First-principles data

DFT (r2SCAN) run on Sr₈Ru₃N₈ (C2/m, No. 12) finished: log-log slope of magnetic moment versus volume = -0.01, K = 66.9 GPa
DFT (r2SCAN) run on Y₆ZnSn₂ (P-62m, No. 189) finished: log-log slope of magnetic moment versus volume = 0.10, K = 59.0 GPa
DFT (r2SCAN) run on V₂CrMn (Fm-3m, No. 225) finished: log-log slope of magnetic moment versus volume = 3.34, K = 119 GPa
DFT (r2SCAN) run on MnRhTiSe₄ (Cm, No. 8) finished: log-log slope of magnetic moment versus volume = 0.41, K = 67.4 GPa
DFT (r2SCAN) run on HfTiCo₂Ir₂Zn₂ (P-4m2, No. 115) finished: log-log slope of magnetic moment versus volume = 3.30, K = 184 GPa
DFT (r2SCAN) run on HfFe₃Ge₂ (P6₃/mmc, No. 194) finished: log-log slope of magnetic moment versus volume = 1.16, K = 137 GPa
DFT (r2SCAN) run on Zr5MnRu4 (P4/mmm) finished: log-log slope of magnetic moment versus volume = 2.90, K = 128 GPa
r2SCAN+U run on Gd₇Ti₈O₂₆ (P1, No. 1) finished: log-log slope of magnetic moment versus volume = 0.03, K = 123 GPa
DFT (r2SCAN) run on Zr3Co2PdAl3 (P-62m) finished: log-log slope of magnetic moment versus volume = 2.36, K = 140 GPa
DFT (r2SCAN) run on Sc2Te (Immm) finished: log-log slope of magnetic moment versus volume = 0.95, K = 68.3 GPa
r2SCAN+rVV10 run on La₆PdSb₂ (P-62m, No. 189) finished: log-log slope of magnetic moment versus volume = 3.51, K = 47.6 GPa
r2SCAN+U run on orthoferrite SmFeO₃ (Pnma, No. 62) (remark: 4f moments left out) finished: log-log slope of magnetic moment versus volume = 0.12, K = 190 GPa [expt.: bulk modulus = 183 GPa (orthorhombic perovskite, powder, synchrotron XRD in diamond anvil cell)]
r2SCAN+U run on MgGe₂VO₆ (P2₁/c, No. 14) finished: log-log slope of magnetic moment versus volume = 0.17, K = 121 GPa
DFT (r2SCAN) run on Y6Ag2Ge (P-62m) finished: log-log slope of magnetic moment versus volume = 0.36, K = 58.3 GPa
DFT (r2SCAN) run on MgHfCoRh (P4mm, No. 99) finished: log-log slope of magnetic moment versus volume = 2.49, K = 123 GPa
DFT (r2SCAN) run on CsPdF₆ (R-3m, No. 166) finished: log-log slope of magnetic moment versus volume = 0.01, K = 16.8 GPa